- SrCrO<sub>4</sub> [#74]: hybrid DFT (HSE06) calculated band gap 4.21 eV; vs experimental value: SrCrO4 (P21/c): band gap = 2.44 eV (powder, UV-visible diffuse reflectance)
- Pb<sub>4</sub>SnS<sub>4</sub>Se [#5], In substitutional on Sn, substitution level 1/5: hybrid DFT (HSE06) (remark: doubtful: the cells may differ in a second way, such as a distortion that only some of them made, so their differences needn't come from the stated change) calculated maximum gap around the Fermi energy 0.759 eV